## rutile manganese(II) fluoride
AM05 results
single-crystal elastic constant C33: 154 GPa
single-crystal elastic constant C44: 26.2 GPa
single-crystal elastic constant C66: 63.9 GPa
experiment: C33 = 165.3 GPa (295 K, average of earlier room-temperature measurements), C44 = 30.9 GPa (295 K, average of earlier room-temperature measurements), C66 = 69.7 GPa (295 K, average of earlier room-temperature measurements)

## monoclinic molybdenum dioxide (P21/c, monoclinic)
rVV10 results
magnetization M: 0.00 μB/atom

## rock-salt vanadium nitride (Fm-3m, cubic)
revTPSS results
ΔE_f: -1.06 eV/atom
experiment: formation enthalpy = -217.1 kJ/mol, or -1.125 eV/atom (fcc)

## Ta4AlC3 (P63/mmc)
r2SCAN+D4 results
single-crystal elastic constant C33: 450 GPa
single-crystal elastic constant C44: 146 GPa
single-crystal elastic constant C66: 177 GPa

## niobium pentafluoride (C2/m, monoclinic)
BLYP results
remark: it relaxed far from the starting structure
calculated band-gap energy: 4.94 eV

## δ-titanium hydride
PBE+D3 results
cell volume per atom: 6.9 A^3/atom
experiment: volume = 7.25 Å³/atom (diffraction)

## scheelite yttrium lithium fluoride
r2SCAN results
G_iso: 33.6 GPa
isotropic modulus of elasticity E: 89.5 GPa
isotropic Poisson's ratio: 0.329
single-crystal elastic constant C11: 126 GPa
single-crystal elastic constant C12: 57.2 GPa
single-crystal elastic constant C13: 64.9 GPa
experiment: shear modulus = 32 GPa, Young's modulus = 76 GPa (laser rod material), Poisson's ratio = 0.33 (tetragonal), C11 = 121 GPa (ultrasonic), C12 = 60.9 GPa (single crystal), C13 = 52.6 GPa (single crystal)

## L12 trinickel silicide
PBE0 results
B_0: 238 GPa

## hcp holmium
BLYP results
B_0: 41 GPa
experiment: bulk modulus = 39.7 GPa (298 K)

## KBO2 (R-3c)
revPBE results
unit-cell parameter a: 13.042 Å
length of lattice vector c: 7.886 Å
experiment: a = 12.77, c = 7.35 Å

## Ba6SbB3S12 (P21/c, monoclinic)
LDA results
unit-cell parameter a: 12.616 Å
b-axis lattice constant: 20.666 Å
length of lattice vector c: 8.158 Å
∠(a, c): 101.36 °

## K2AgVS4 (Fddd, orthorhombic)
vdW-DF2 results
cell volume per atom: 27.9 A^3/atom
experiment: volume = 26.18 Å³/atom (diffraction)

## hexagonal close-packed zirconium
vdW-DF2 results
cell volume per atom: 24.6 A^3/atom
experiment: volume = 23.28 Å³/atom (diffraction)

## Ba4Ge3S9Cl2 (P63, hexagonal)
vdW-DF3-opt2 results
calculated direct gap E_g^dir: 2.41 eV
experiment: band gap = 2.91 eV (hexagonal)

## α′-NaV2O5
PBEsol results
calculated band-gap energy: 0.66 eV
experiment: optical gap = 0.9 eV (single crystal, 300 K, ellipsometry)

## Li2MoO3(TeO3) (P21/c)
rev-vdW-DF2 results
unit-cell parameter a: 5.371 Å
b-axis lattice constant: 13.115 Å
length of lattice vector c: 8.446 Å
∠(a, c): 124.91 °

## monoclinic neodymium phosphate
vdW-DF3-opt2 results
B_0: 124 GPa
experiment: bulk modulus = 127 GPa (polycrystal)

## D024 TiPd3 (P63/mmc, hexagonal)
r2SCAN0 results
unit-cell parameter a: 5.473 Å
length of lattice vector c: 8.930 Å
experiment: a = 5.489, c = 8.964 Å

## strontium nitrate (Pa-3, cubic)
r2SCAN results
B_0: 37 GPa
experiment: bulk modulus = 33.7 GPa (at 293 K)

## BaCuB2O5 (C2, monoclinic), on the r2SCAN+D3 structure
HSE06 results
remark: on the structure from r²SCAN+D3, of the electrons alone, at long wavelengths
refraction index: 1.72
birefringence Δn: 0.179

## magnesite (MgCO3) (R-3c)
r2SCAN results
cell volume per atom: 9.3 A^3/atom
experiment: volume = 9.31 Å³/atom (297 K, diffraction)

## La4Cu6MnS10 (P-1, triclinic)
RPBE results
remark: in its own antiferromagnetic order
magnetization M: 0.00 μB/atom

## PdCrO2 (R-3m)
BEEF-vdW results
site-resolved spin magnetic moment of Cr: 2.33 μB
experiment: ordered moment = 2.2 μB (for Cr, at 2 K, by neutron diffraction, on a single crystal)

## C15 LuFe2
vdW-DF3-opt2 results
site-resolved spin magnetic moment of Lu: 0.22 μB
site-resolved spin magnetic moment of Fe: 1.68 μB
experiment: ordered moment = 1.69 μB (polycrystal, for Fe, 4.2 K, 57Fe spin-echo NMR)